Crystal & Space group & System & Functional & Remark & Volume [Å³ per atom] & experiment \\
\hline
In3Au2Ag6Pd & P3m1 & - & PBEsol & - & 17.7 & - \\
Ni3Pd3Fe2 & Pmmm & - & GAM & - & 13.4 & - \\
Y3CuO & P4/mbm & - & PBEsol & - & 19.7 & - \\
CoSmSi & P4/nmm & - & PBEsol & - & 17.7 & - \\
CdNi3 & I4/mmm & spins ferromagnetic & PBEsol & - & 12.4 & - \\
PdPt4LiSb & P4/mmm & - & PBEsol & - & 16.1 & - \\
Nb2Hf3C4 & C2/m & - & PET-MAD-S 1.6 (machine-learned potential) & - & 13.2 & - \\
Ti2Si2WC5 & P3m1 & - & r2SCAN & - & 12.0 & - \\
Co2NiAl5 & R-3m & at 3 GPa & MEAM (force field) & - & 13.9 & - \\
SnCd3Se2Te2 & R3m & - & PBEsol & - & 25.5 & - \\
Zn2IrSc3 & P4/mmm & - & PBEsol & - & 17.4 & - \\
Co3Pt2PdNi2 & Pmmm & -1.2% uniaxial strain along [001] & PBEsol & - & 12.2 & - \\
IrBa2O4 & I4/mmm & - & LDA & - & 14.6 & - \\
K4Li2AlGaP4 & I222 & +1.5% biaxial strain in the (001) plane & r2SCAN & - & 23.5 & - \\
Ba3CaSe4 & P4/mmm & - & PET-OMat-S (machine-learned potential) & - & 35.0 & - \\
NiSeO3 (nickel(II) selenite) & Pnma & -4.5% biaxial strain in the (001) plane & r2SCAN & not the ground state & 10.3 & - \\
Nb3Se & Pm-3n & - & AM05 & - & 16.7 & - \\
TaRe3S5Te3 & Pm & - & r2SCAN+D3(BJ) & - & 20.7 & - \\
Hf3B4 & Immm & at 10 GPa & PBEsol & - & 10.9 & - \\
IrMgF6 & R-3 & - & PBEsol & - & 12.9 & - \\
Na4C4P3N & Amm2 & - & HSE06 & - & 22.2 & - \\
YScTi2V2Ir4 & C222 & -1.5% biaxial strain in the (001) plane & r2SCAN & - & 17.9 & - \\
BaSe & Pm-3m & - & r2SCAN & - & 31.5 & BaSe (Fm-3m): volume 35.94 Å³/atom (diffraction) \\
Hg4ZnTe5 & R-3m & - & PBEsol & - & 26.3 & - \\
ZnBeGe2N4 & I-42m & - & r2SCAN & - & 10.2 & - \\
IrCrTe & Cmcm & at 2 GPa & rVV10 & - & 20.1 & - \\
ZnAu5Ag4 & P2/m & +1% uniaxial strain along [100] & HSE06 & - & 17.3 & - \\
C7H7Cl2CuN7 & P-1 & at 1.5 GPa & r2SCAN+D3(BJ) & - & 10.8 & C7H7Cl2CuN7 (P-1) at ambient pressure: volume 12.40 Å³/atom (173 K, diffraction) \\
Ga4AlBN6 & P3m1 & - & PBEsol & - & 10.3 & - \\
Te2SeSO8 & Cm & +1% uniaxial strain along [010] & PBEsol & - & 15.1 & - \\
ordered Sc0.5Ga0.25Al0.25N & P4mm & - & PET-OMat-S (machine-learned potential) & - & 10.5 & - \\
ReRa2NaO6 & Fm-3m & - & MS-PBEl & - & 15.4 & - \\